First-principles data

* NiPd intermetallic (R-3m): LDA average volume per atom 12.4 Å³/atom
* CdGa2SiO6 (P-6m2): PBEsol N(E) within ~0.2 eV of EF 0.057 states/eV per atom
* hcp lanthanum (P63/mmc), biaxial ε∥ = +1%, (0001) plane: PBE average volume per atom 38.4 Å³/atom; vs experiment: unstrained La (Fm-3m): volume = 37.30 Å³/atom (diffraction)
* lead titanium ruthenium oxide (Pb2TiRuO6) (P4/mmm): PBEsol bulk modulus 198 GPa
* RuNiSi2 (P21): PBE bulk modulus 210 GPa
* lanthanum iron aluminum oxide (La3FeAl2O9) (P-3m1), applied [1-100]–[11-20] shear of +3.6%: CHGNet 0.3.0 (machine-learned potential) E(ε) − E(0) 1.863 meV/atom, shear stress σs 2.992 GPa
* NbWMo2Se8 (Pmm2), +3% biaxial strain in the (010) plane: PBE+D3(BJ) E(ε) − E(0) 22.26 meV/atom, half-trace of the in-plane stress tensor (compression negative) 5.797 GPa
* ordered Sn0.25Si0.75O2 (C2/m): HSE06@PBE calculated direct band gap 5.475 eV
* Mg2ZnO3 (P-3m1), -1% biaxial strain in the (0001) plane: PET-OMAD-S (machine-learned potential) E(ε) − E(0) 1.750 meV/atom, half-trace of the in-plane stress tensor (compression negative) -2.581 GPa
* alpha-molybdenum ditelluride, biaxial ε∥ = +0.75%, (0001) plane: HSE06@PBE calculated VBM–CBM gap 1.06 eV; vs experiment: unstrained MoTe2 (P63/mmc): band gap = 1.0 eV (single crystal, resistivity versus temperature)
* ST12 germanium: PBEsol longitudinal sound speed in the polycrystalline material 4.571 km s⁻¹, transverse acoustic velocity vT in polycrystalline form 2.830 km s⁻¹, Debye temperature ΘD from the average sound velocity 339.4 K; vs experiment: Ge (Fd-3m): longitudinal speed of sound = 5.5 km/s (single crystal), Debye temperature = 374 K (compiled low-temperature limit); Ge (cubic, Fd-3m): transverse speed of sound = 3.207 km/s (0 K)
* potassium vanadium oxide (K3V8O17) (Cm): r2SCAN maximum spin magnetic moment on a single atom 1.700 μB
* cubic BaZrO3 (Pm-3m), started as P4mm: optB86b-vdW (remark: doubtful: it includes the strain energy of another functional's geometry) total-energy difference E − E_P63/mmc -66.80 meV/atom
* ordered TiS1.5Se0.5 (P3m1): PBE+D3(BJ) calculated VBM–CBM gap 0.00 eV
* potassium metaantimonate (R-3): PBEsol conduction-band effective mass 0.44 m0
* SnGeSSe (P21/m), biaxial ε∥ = -1%, (001) plane: HSE06@PBE calculated direct band gap 1.227 eV
* niobium zirconium nitride (NbZr2N3) (P-3m1): PBE average volume per atom 11.6 Å³/atom
* ordered Mg0.25Zn0.75S (P3m1), +3% biaxial strain in (0001), no Poisson relaxation: MACE-MPA-0+D3(BJ) (machine-learned potential) lowest zone-centre optic mode frequency (negative when imaginary) 53.57 1/cm
* Ti2MoWCN (Imm2), biaxial ε∥ = +0.5%, (001) plane: optB88-vdW calculated VBM–CBM gap 0.00 eV
* Ta2WRu9 intermetallic (P4/mmm), biaxial ε∥ = +0.5%, (001) plane: PBEsol lattice constant a 3.858 Å, cell parameter along the c axis 11.49 Å, ρ_calc 14.13 g/cm3, average nearest-neighbor distance ⟨dNN⟩ 2.701 Å, shortest W–X distance (X in the first shell) 2.685 Å, first-shell W bond distance (max.) 2.728 Å
* ordered Ga0.5Al0.5N (P3m1), [0001] axis strained uniaxially by +3%: PBEsol calculated VBM–CBM gap 2.54 eV
* A-type yttrium oxide (P-3m1), applied [11-20]–[0001] shear of +3%: PBEsol E(ε) − E(0) 3.261 meV/atom, shear stress σs 2.625 GPa
* MnPO3, 2D slab: PBE (remark: not the ground state) ionization energy 6.69 eV
* sodium yttrium sulfide (R-3m): HSE06@PBE calculated VBM–CBM gap 3.42 eV; vs experiment: NaYS2 (R-3m): band gap = 4.01 eV (doped, band edge in photoluminescence excitation)
* Ca2Ag3Ga3 intermetallic (Pm), biaxial ε∥ = -3%, (010) plane: PET-OMat-S (machine-learned potential) average volume per atom 20.9 Å³/atom
* Ag2BrI (C2/m), +3.6% shear strain between [010] and [100]: PBE calculated VBM–CBM gap 0.76 eV
* magnesium mercury zinc sulfide (MgHg3Zn2S6) (P3m1), [0001] axis strained uniaxially by -1.5%: MACE-MPA-0+D3(BJ) (machine-learned potential) E(ε) − E(0) 1.207 meV/atom, tension-positive uniaxial stress -1.119 GPa
* Mn3Sn intermetallic (I4/mmm), biaxial ε∥ = +3.6%, (001) plane: CHGNet 0.3.0 (machine-learned potential) (remark: doubtful: it relaxed to a cell whose proportions differ from the given one's by over 8%) E(ε) − E(0) 7.855 meV/atom, half-trace of the in-plane stress tensor (compression negative) 3.169 GPa
* ilmenite-type magnesium metasilicate: HSE06@PBE calculated direct band gap 8.072 eV; vs experiment: MgSiO3 (enstatite, Pbca): band gap = 8.8 eV (300 K, normal-incidence specular reflectance)
* SnSi2Ge3 (Cm), Imm2 ordering: PBEsol ΔE relative to the Cc configuration 3.193 meV/atom
* mercurous sulfate (P2/c), -3% biaxial strain in (001), no Poisson relaxation: vdW-DF2 calculated direct band gap 2.360 eV
* K4PtNi intermetallic (R-3m), [1-100] axis strained uniaxially by +2%: PBEsol E(ε) − E(0) 0.558 meV/atom, tension-positive uniaxial stress 0.266 GPa